Simulation summary

Crystal & Space group & Case & Functional & Remark & Result & measured \\
\hline
Sn2PdLa & Cmcm, orthorhombic & - & HSE12+SOC & - & volume 25 Å³/atom & - \\
Mn3TaTi2 & P4/mmm, tetragonal & - & MACE-MPA-0 (machine-learned potential) & without LO-TO splitting & highest zone-center phonon frequency 284 cm-1 & - \\
ordered Sc0.2Al0.8N & Immm, orthorhombic & -3.6% (001) biaxial strain, out-of-plane dimension fixed & HSE06 & - & calculated band gap 2.8 eV & Sc0.2Al0.8N (wurtzite, P63mc): band gap 5.4 eV (film, optical absorption) \\
GaNaSi & P4/nmm, tetragonal & - & LDA & - & volume 20 Å³/atom & - \\
PdTiGe & P-6m2, hexagonal & - & r2SCAN & - & volume 15 Å³/atom & PdTiGe (P-62m): volume 15.52 Å³/atom (293 K, diffraction) \\
GaNiTa & P-62m, hexagonal & (0001) biaxial strain, ε = +2% & LDA & - & calculated band gap 0.0 eV & - \\
Al7P2AsSb4 & R3m, rhombohedral & - & r2SCAN & - & volume 26 Å³/atom & - \\
Bi2Sc2Sb2S9 & Cm, monoclinic & - & rev-vdW-DF2 & - & hole mass (harmonic mean over directions) 0.455 m_e & - \\